Cu3Au-type ScPt$_3$ by revTPSS → formation energy from the elements -1.04 eV/atom [experimental value: formation enthalpy = -380 kJ/mol]
Hf2Zr2Co2In5 (P2/m) by r2SCAN meta-GGA → formation energy from the elements -0.38 eV/atom
η-AuSn$_4$ (#68) by r2SCAN+rVV10 → formation energy from the elements -0.01 eV/atom [experimental value: AuSn4 (phase not stated): formation enthalpy = -9.25 kcal/mol (298.15 K)]
titanium indium carbide (Ti$_3$InC) (#63), spin-unpolarized by r2SCAN meta-GGA → formation energy from the elements -0.61 eV/atom
La$_5$O$_2$NS$_4$ (#12) by HSE06 hybrid DFT → formation energy from the elements -2.69 eV/atom
magnesium zirconium nitride (Mg$_4$ZrN$_4$) (#2) by r2SCAN meta-GGA → formation energy from the elements -1.11 eV/atom
hafnium titanium oxide (Hf$_2$TiO$_6$) (#136) by r2SCAN meta-GGA → formation energy from the elements -3.59 eV/atom
titanium copper silicide (Ti$_2$CuSi$_2$) (#127) by r2SCAN meta-GGA → formation energy from the elements -0.58 eV/atom
zirconium titanium carbide (ZrTiC) (#216) by r2SCAN meta-GGA → formation energy from the elements -0.70 eV/atom
CsMgF3 (Pm-3m) by r2SCAN meta-GGA → formation energy from the elements -3.46 eV/atom
perovskite-type DyRh3B by r2SCAN meta-GGA → formation energy from the elements -0.86 eV/atom
SnSiTe$_3$ (#162) by r2SCAN+rVV10 → formation energy from the elements -0.19 eV/atom
strontium manganese titanium oxide (Sr$_3$MnTi$_2$O$_9$) (#164) by r2SCAN+U → formation energy from the elements -3.16 eV/atom
MnAl2Si (P21/c) by r2SCAN meta-GGA → formation energy from the elements -0.16 eV/atom
potassium bismuth oxide (K$_3$BiO$_4$) (#2) by r2SCAN+rVV10 → formation energy from the elements -1.48 eV/atom
intermetallic Cu$_6$Zn$_3$Ga (#11) by r2SCAN meta-GGA → formation energy from the elements -0.09 eV/atom
H-type La$_2$Si$_2$O$_7$ (#2) by r2SCAN meta-GGA → formation energy from the elements -3.49 eV/atom
magnesium scandium iridium fluoride (Mg$_8$ScIr$_7$F$_{48}$) (#148) by r2SCAN meta-GGA → formation energy from the elements -2.64 eV/atom
Mg2GeSe4 (I-4) by r2SCAN+rVV10 → formation energy from the elements -0.92 eV/atom
ZrCuSiAs-type LaZnAsO (#129) by r2SCAN meta-GGA → formation energy from the elements -2.09 eV/atom
silver indium sulfide (AgIn$_5$S$_8$) (#216) by r2SCAN+rVV10 → formation energy from the elements -0.73 eV/atom
Ag2MoO4 (P-1) by r2SCAN meta-GGA → formation energy from the elements -1.29 eV/atom [experimental value: Ag2MoO4 (Fd-3m): formation enthalpy = -840.6 kJ/mol (298.15 K)]
orthorhombic Sr$_2$ScGaO$_5$ by r2SCAN meta-GGA → formation energy from the elements -3.08 eV/atom
magnesium cadmium oxide (MgCd$_3$O$_4$) (#215) by r2SCAN meta-GGA → formation energy from the elements -1.58 eV/atom